First-principles data

Experiment gives BeBr2 (Ibam) a = 5.569, b = 10.405, c = 5.543 Å (diffraction, on the paper's own axes). BeBr2 [Ibam] was studied in PBE+D3(BJ), where its a-axis lattice constant equals 5.516 Å, its unit cell dimension b equals 10.44 Å and its unit cell dimension c equals 5.516 Å. Within MACE-MPA-0 (machine-learned potential), Pd4PtSr [Cmmm, No. 65] is found to have a ΔHf of -0.42 eV per atom. Ag incorporated on the Cu sublattice (AgCu) in CoCuPt [P3m1, No. 156] (11.1% Ag doping) was studied in PBEsol, where its near-Fermi-level density of states (DOS, window half-width ≈ 0.4 eV) equals 0.985 states/eV per atom, its spin polarisation in the vicinity of the Fermi level equals -62.71 %, its net spin magnetic moment per cell equals 17.29 μ_B and its maximum atom-resolved spin moment equals 1.753 μ_B. An isolated sheet of 2H-tantalum disulfide (3-layer-thick film) was studied in r2SCAN+D3(BJ), where its cleavage energy equals 0.47 J/m2. lithium tetraselenophosphate [I-42m, No. 121] was studied in PBE, where its a-axis lattice constant equals 5.963 Å, its unit cell dimension c equals 10.60 Å, its ρ_calc equals 3.240 g/cc, its average nearest-neighbour interatomic distance equals 2.370 Å and its shortest interatomic distance equals 2.239 Å. Within r2SCAN, the (001) facet of Co2PtSi6 [Immm, No. 71] (5.8 Å slab) is found to have a calculated band-gap energy of 0.00 eV. Within PBEsol, Ge incorporated on the Sn sublattice (GeSn) in β-tin telluride (substituted fraction x = 1/16) (remark: doubtful: the k-points may have missed a band edge, or a crossing of bands) is found to have a calculated energy gap between occupied and unoccupied states of 0.080 eV. Within EAM (force field), the (10-10) facet of AgCu2Ni [P-3m1, No. 164] (9.2 Å slab) is found to have a surface energy per unit area of 1.17 J/m2. Within PET-OMat-S (machine-learned potential), HfMo2Si4Ti [C2/m, No. 12] is found to have a V/N of 15.5 Å³/atom. Within LDA, In2AlGaAs3Sb [Pm] is found to have an average distance from Ga to its 4 nearest neighbors of 2.508 Å and an average distance from Al to its 4 nearest neighbors of 2.512 Å. Within PBEsol, the (11-20) facet of ordered CdSe0.5Te0.5 [P3m1, No. 156] (8.9 Å slab) is found to have an electron affinity χ of 4.07 eV. Within PBEsol, Ge2HfS2Zr [P4mm, No. 99] (remark: doubtful) is found to have a near-Fermi-level density of states (DOS, window half-width ≈ 0.4 eV) of 0.201 states/eV per atom. Within WC, the (11-20) facet of AlBSb2 [R3m, No. 160] (4.0 Å slab) is found to have an ionization energy of 5.16 eV. Within WC, a (111)-oriented film of nickel diarsenide (thickness: approx. 10 Å) is found to have a calculated band-gap energy of 0.00 eV. Within PBE, the (11-20) facet of MoN2Ta [P63/mmc, No. 194] (7.3 Å slab) is found to have a surface energy per unit area of 2.64 J/m2. The (010) facet of ordered Sb2Se0.5Te2.5 [C2/m, No. 12] (6.3 Å slab) was studied in MS2 (remark: doubtful: it includes the strain energy of another functional's geometry), where its surface energy per unit area equals 0.47 J/m2.